monoclinic SbSe2 (space group C2/m, no. 12), -2% (001) biaxial strain; HSE06+D3; average volume per atom: 27.2 Å^3/atom
C3F6 (space group P-1); HSE06+D3(BJ); average volume per atom: 13.7 Å^3/atom
FrKNaSb (space group P-3m1), on the lattice of FrRbNaSb; DFT-PBEsol; compression modulus: 8 GPa
rhombohedral Y2CoCuO6 (space group R-3, no. 148); DFT (r2SCAN); calculated bandgap: 0.00 eV
Sn2Te3 (space group R-3m), -1.5% biaxial strain in the (0001) plane; rVV10; a-axis lattice constant: 4.289 Å; unit-cell parameter c: 62.91 Å; density ρ: 6.166 g/cm^3; average distance from each atom to its closest neighbor: 3.027 Å; distance from tin to the closest atom in its first coordination shell: 2.978 Å; longest Sn–X distance (X = first-shell neighbor): 3.431 Å
tetragonal ordered CsTa0.25Nb0.75N2 (space group P-4, no. 81); DFT-PBEsol; conduction-band effective mass: 0.44 m₀
Mn6Ge2P (space group P-62m), spins ferromagnetic; DFT (LDA); magnetization M: 1.03 μ_B/atom
LuScMn4C4 (space group F222); DFT (r2SCAN); average volume per atom: 10.8 Å^3/atom
tetragonal ScPtAg2 (space group P4/mmm, no. 123); hybrid DFT (HSE06); Debye temperature from elastic constants: 191.4 K
rhombohedral KSmO2 (space group R-3m, no. 166), uniaxially strained by +2.25% along [11-20]; hybrid DFT (HSE06); magnetization M: 1.25 μ_B/atom
Zn5Cu (space group P4/mmm); DFT-PBEsol; mean density of states in a window of roughly ±0.2 eV centred on EF: 0.321 states/eV per atom
rhombohedral ordered Ba0.5Sr0.5SnH6 (space group R-3m, no. 166); hybrid DFT (HSE06); calculated Eg^dir: 3.298 eV
bcc Fe (space group Im-3m), -2.4% uniaxial strain along [111], other dimensions held; DFT-PBEsol; magnetization M: 2.06 μ_B/atom; vs measured: unstrained Fe (Im-3m): saturation moment per atom = 2.218 μB
cubic SrHfGe2O6 (space group F-43m, no. 216), with the lattice vectors of SrHfPb2O6; hybrid DFT (HSE06); average distance from each atom to its closest neighbor: 2.207 Å; d_avg (Ge site to first-shell neighbours): 2.632 Å
Y6As5S (space group C2/m), +1% biaxial strain in the (001) plane; DFT-PBEsol; mean density of states in a window of roughly ±0.4 eV centred on EF: 0.169 states/eV per atom; E_strain: 1.955 meV atom⁻¹; mean biaxial stress (tension positive): 1.475 GPa
tetragonal XeF2 (space group I4/mmm, no. 139), at 4 GPa; MACE-MPA-0+D3(BJ) (machine-learned potential); frequency of the lowest Γ-point optical mode (negative values denote imaginary frequencies): 181.6 cm-1
rhombohedral B7N5P2 (space group R3m, no. 160), +1.5% (11-20) biaxial strain; DFT-PBEsol; average volume per atom: 7.5 Å^3/atom
rhombohedral BiOF (space group R-3m, no. 166); DFT-PBEsol; average volume per atom: 15.3 Å^3/atom; vs measured: BiOF (P4/nmm): volume = 14.66 Å³/atom (diffraction)
Ga6NP5 (space group P3m1), +0.5% biaxial strain in the (0001) plane; DFT (r2SCAN); average volume per atom: 18.9 Å^3/atom
triclinic InAu3O6 (space group P-1, no. 2); DFT-PBEsol (remark: doubtful: it relaxed to a cell whose proportions differ from the given one's by over 8%); frequency of the lowest Γ-point optical mode (negative values denote imaginary frequencies): 74.16 cm-1; average high-frequency dielectric constant: 7.622; direction-averaged n(0): 2.761
Co2Al3 (space group P63/mmc), at 6 GPa; DFT (r2SCAN); mean density of states in a window of roughly ±0.2 eV centred on EF: 0.714 states/eV per atom
triclinic tetrathiafulvalene (C6H4S4), at 0.5 GPa; DFT (LDA); calculated Eg^dir: 1.585 eV
MgGeO3 (space group R3); hybrid DFT (HSE06); a-axis lattice constant: 4.976 Å; unit-cell parameter c: 26.49 Å; density ρ: 5.085 g/cm^3; average distance from each atom to its closest neighbor: 1.902 Å; distance from oxygen to the closest atom in its first coordination shell: 1.858 Å; longest O–X distance (X = first-shell neighbor): 2.175 Å; vs measured: MgGeO3 (ilmenite, R-3): density = 4.97 g/cm³
rhombohedral AuScO2 (space group R-3m, no. 166); PBEsol+U; static dielectric constant: 15.2